When the (100) surface of YTaN2O (space group No. 62) (8.5 Å film) is calculated with r2SCAN+D3(BJ)-ATM, the calculated lowest direct band-gap energy E_dir is 1.842 eV. As measured, bulk YTaN2O (alloy, Pnma) has a band gap of 2.1 eV (diffuse reflectance).